Computed values

ordered In0.5Ga0.5N in P-4m2, tetragonal, under 10 GPa pressure | B3PW91 | computed minimum direct energy gap: 1.972 eV [experiment: In0.5Ga0.5N (alloy, wurtzite, P63mc): band gap = 1.75 eV (film, 295 K, optical absorption)]